formula  space group  system  theory  remark  result  expt.
alpha-silicon nitride  P31c  neutral O_i defect, 28-atom cell  HSE06@PBE  -  calculated largest eigenvalue gap in the neighborhood of the Fermi level 5.911 eV; calculated gap between the highest occupied and lowest unoccupied levels 5.911 eV  undoped Si3N4 (P31c): optical gap = 5.6 eV (powder, diffuse reflectance edge)
monoclinic AlB3N2P2  Cm  2D sheet, 2 layers  HSE06@PBE  -  calculated minimum direct band gap 3.130 eV  -
monoclinic H4SnN2F2  C2/m  -  rev-vdW-DF2  -  calculated largest eigenvalue gap in the neighborhood of the Fermi level 3.025 eV; calculated gap between the highest occupied and lowest unoccupied levels 3.025 eV  -
rhombohedral platinum telluride PtTe  R-3m  -  PBE  -  volume 23.7 Å3/atom  volume = 22.65 Å³/atom (diffraction)
trigonal Ti-Co-Ni-Al compound TiCoNi2Al2(11-20)  P3m1  6.2 Å film  vdW-DF2  -  electronic DOS in a window of about ±0.2 eV centered on the Fermi energy 0.949 states/eV per atom  -
Janus SnSSe  -  -  LDA  -  volume 23.1 Å3/atom  -
zinc-blende cadmium sulfide  F-43m  -  r2SCAN  doubtful: it includes the strain energy of another functional's geometry  formation energy -0.79 eV atom⁻¹  formation enthalpy = -147.6 kJ/mol (powder, 298 K, oxide melt drop solution calorimetry)
monoclinic ordered Sn0.125Si0.875C  Pm  neutral C_i defect, 32-atom cell, from the pure elements  PBE+D3  doubtful: it includes the strain energy of another functional's geometry  formation energy E_f 4.92 eV  -
monoclinic lithium silver chloride LiAgCl2  C2/m  Cd_Li defect, 1 in 8  PBEsol  doubtful: it includes the strain energy of another functional's geometry  substitution energy 3.44 eV  -
dhcp cobalt(0001)  P63/mmc  13.9 Å film  PBEsol  -  γ_surf 2.49 J/m²  Co (phase not stated): mean surface energy = 2.282 J/m² (high temperature, printed temperature unit doubtful)
BiSbTeSe2  -  sheet  HSE06@PBE  doubtful  electron affinity 4.80 eV  -
cubic Ti-Mn-Os compound Ti2MnOs  Fm-3m  -  PBE  doubtful  electronic DOS in a window of about ±0.4 eV centered on the Fermi energy 0.697 states/eV per atom; spin polarization near the Fermi level -38.83 %  -
AlAs  -  (110) film, about 14 Å thick  revPBE+D3  -  electron affinity 4.29 eV  -
beta-gallium(II) sulfide  -  2D sheet, 3 layers  PBE+D3(BJ)  -  electron affinity 3.97 eV  -
orthorhombic Ti-Ta-Ag-Al compound TiTaAg3Al3  Pmm2  neutral Ta_Ag defect (next to 4 Ag, 6 Al, 2 Ta and 2 Ti), 32-atom cell  r2SCAN  -  electronic DOS in a window of about ±0.4 eV centered on the Fermi energy 0.614 states/eV per atom  -
In2GaAsSb2  Imm2  (010) surface, 5.7 Å film  r2SCAN  -  work function Φ 5.05 eV  -
Ca3PCl3  Pm-3m  neutral Ca vacancy, 28-atom cell, from the pure elements  PBE  -  formation energy E_f 5.14 eV  -
rhombohedral Co-Au-In-Al compound CoAuIn2Al2(11-20)  R-3m  6.3 Å film  r2SCAN  -  work function Φ 4.41 eV  -
GaAlO3  R-3  (0001) surface, 17.9 Å film  HSE06@PBE  -  calculated electronic band gap 5.30 eV  GaAlO3 (alloy, R-3c): band gap = 6.45 eV (film, XPS energy-loss onset)
MgO  Fm-3m  (110) surface, 6.0 Å film  PBE  -  mean distance to the closest neighbouring atom 2.011 angstrom; film thickness (nucleus to nucleus) 4.414 angstrom; minimum distance between any two atoms 2.004 angstrom  -
cubic ordered Zn0.75Cd0.25Te  P-43m  -  HSE06@PBE  -  calculated electronic band gap 1.82 eV  -
GeSb2S2Te2  -  neutral S_Te defect (next to 3 Sb) in a sheet, 28-atom cell  PBE  -  vertical height h between the lowest and highest atoms 10.35 angstrom; average outward relaxation of the first-neighbor shell around the defect -0.041 angstrom; greatest distance moved by any host atom 0.128 angstrom  -
Hf2ZrVTiN5  Imm2  -  PBE  doubtful: it includes the strain energy of another functional's geometry  mixing energy relative to Hf2Zr2TiN5 and Hf2V2TiN5 in the Immm structure 2.964 meV/atom  -
Ba4ICl7  Pm  neutral H interstitial, 24-atom cell, from the pure elements  LDA  -  formation energy E_f 2.10 eV  -